First-principles data

Tl₂MgSiSe₄ in I4̄2m by DFT-HSE06 -> volume per atom 27 A^3/atom
Sn₂Si₂Ge in R3m, uniaxial strain ε = -1.6% along [0001] by PET-OMat-S (machine-learned potential) -> volume per atom 27 A^3/atom
Tl₃ClBr₂ in P3̄m1 by TM -> volume per atom 35 A^3/atom
Al₂Mn₅ in R3̄m by DFT-HSE06 (remark: doubtful) -> volume per atom 16 A^3/atom
cubic Laves phase Ir₂Nd by AM05+U -> volume per atom 18 A^3/atom [experiment: volume = 18.33 Å³/atom (diffraction)]
ZnHg₄Se₂Te₃ in Imm2 by rev-vdW-DF2 -> volume per atom 33 A^3/atom
ZnHg₂Be₃S₆ in P3m1 by DFT-PBEsol -> volume per atom 18 A^3/atom
LiGeP in R3m by r2SCAN+D3(BJ) -> volume per atom 18 A^3/atom
AlLi₂ in Cmcm by SevenNet-0 (machine-learned potential) -> volume per atom 16 A^3/atom
CaSr₄Te₅ in I4/mmm by PET-OMat-S (machine-learned potential) -> volume per atom 37 A^3/atom
TaLaO₄ in Cmc2₁ by PET-MAD-S 1.6 (machine-learned potential) -> volume per atom 14 A^3/atom [experiment: volume = 13.61 Å³/atom (diffraction)]
AlMoO₄ in Cmmm by MS0 -> volume per atom 10 A^3/atom